DFT results

Q: What does DFT (PBEsol) give for SmTl (Pm-3m)?
A: The lattice constant a is 3.875 Å.
As measured, it has a = 3.83 Å (diffraction).

Q: What does vdW-DF2 give for A15 Cr3Pt?
A: The density of states within about 0.4 eV of the Fermi level is 1.422 states/eV per atom.

Q: What does DFT (r2SCAN) give for the (10-10) surface of BaCrS3 (P63/mmc) (5.7 Å film) (remark: doubtful: it includes the strain energy of another functional's geometry)?
A: The surface energy is 0.3 J/m2.

Task: estimate the DFT (r2SCAN) result for MnFe (P-6m2).
Answer: density of states within about 0.4 eV of the Fermi level 1.124 states/eV per atom

Q: What does DFT (PBEsol) give for monoclinic LiP (P2_1/c)?
A: The calculated smallest direct gap is 1.040 eV.

Task: estimate the DFT (PBEsol) result for trigonal HgZn2Se2Te (P3m1).
Answer: volume 26 Å³/atom

Q: What does PBEsol+DMFT give for the (110) surface of WRuGe2 (Fm-3m) (4.3 Å film)?
A: The largest lasting moment of a d shell in the paramagnet is 0.108 μB, the largest instantaneous moment of a d shell is 1.558 μB and the mass enhancement of the quasiparticles is 1.080.

Q: What does hybrid DFT (HSE06) give for ZnGeO3 ilmenite(10-11) surface (16.5 Å thick film)?
A: The surface energy is 1.4 J/m2.

Task: estimate the HISS result for tetragonal Rb2NaLaF6(100) surface (I4/m) (9.5 Å thick film).
Answer: electron affinity 1.2 eV

Q: What does DD-r2SCANH give for monoclinic MgCd2Zn4O7 (Cm)?
A: The calculated widest gap near the Fermi level is 2.973 eV and the calculated gap between filled and empty levels is 2.973 eV.

Q: What does hybrid DFT (HSE06) give for a (11-20) slab of NiF3 (~10 Å thick, outermost F replaced by H)?
A: The calculated band gap is 1.4 eV.

Q: What does DFT (LDA) give for hexagonal AlTiSiN(10-10) surface (P6_3mc) (7.4 Å thick film) (remark: doubtful: a label or description may not fit the structure that was computed)?
A: The work function is 3.8 eV.